DFT results

[rSCAN] tetragonal hafnium titanate (I-4m2), sheared by +2.25% between the [110] and [001] axes (remark: doubtful: the cells may differ in a second way, such as a distortion that only some of them made, so their differences needn't come from the stated change): theoretical band-gap energy = 2.8 eV; vs experiment: HfTiO4 (orthorhombic, Pbcn): optical gap 3.42 eV (film, annealed, indirect allowed transition, XPS Hf:Ti 0.38:0.62, optical absorption)
[DFT-LDA] wurtzite boron nitride, uniaxial strain ∥ [1-100]: -1%: theoretical band-gap energy = 4.8 eV; vs experiment: unstrained BN (phase not stated): band gap 6.4 eV (300 K, indirect)
[r2SCAN+rVV10] orthorhombic Ti8CN3 (C222), under an applied pressure of 4 GPa: theoretical band-gap energy = 0.0 eV
[GLLB-SC] tetragonal SrLi2GeS4 (I-42m), -0.8% biaxial strain parallel to (001): theoretical band-gap energy = 3.6 eV; vs experiment: unstrained SrLi2GeS4 (I-42m): band gap 3.75 eV (powder, optical absorption edge)
[HSE06@PBE] tetragonal NbTaY2O8 (P-4m2), -1% biaxial strain parallel to (100): theoretical band-gap energy = 3.9 eV
[DFT-LDA] orthorhombic AlB3N4 (Amm2): theoretical band-gap energy = 2.3 eV
[revPBE] trigonal MoWSSe3 (P3m1): theoretical band-gap energy = 0.8 eV
[r²SCAN] hexagonal gallium(III) nitride: theoretical band-gap energy = 2.4 eV; vs experiment: band gap 3.44 eV (wurtzite, 300 K)
[PBE0] hexagonal tungsten disulphide (P63/mmc): theoretical band-gap energy = 2.1 eV; vs experiment: band gap 1.35 eV (layer-type)
[GGA-PBE] monoclinic ReTiS2Se2 (Pm): theoretical band-gap energy = 0.0 eV
[GGA-PBE] ZrSnF6, nanosheet, under an in-plane biaxial strain of -1%: theoretical band-gap energy = 4.9 eV
[GGA-PBEsol] orthorhombic Cd3SbAs (Cmme), under an applied pressure of 1.5 GPa: theoretical band-gap energy = 0.0 eV
[GGA-PBE] orthorhombic Ga3InN4 (Pmn21): theoretical band-gap energy = 1.1 eV; vs experiment: In0.25Ga0.75N (alloy, wurtzite, P63mc): band gap 2.71 eV (film, spectroscopic ellipsometry)
[DFT-LDA] tetragonal TiCu4S4 (I-42m), under an applied pressure of 10 GPa: theoretical band-gap energy = 1.4 eV
[GW (G0W0 from PBE)] Sc2AlN3 (Immm): theoretical band-gap energy = 1.5 eV
[GGA-PBE] Cd3SeTe2 (C222), -1.5% biaxial strain in the (100) plane: theoretical band-gap energy = 0.0 eV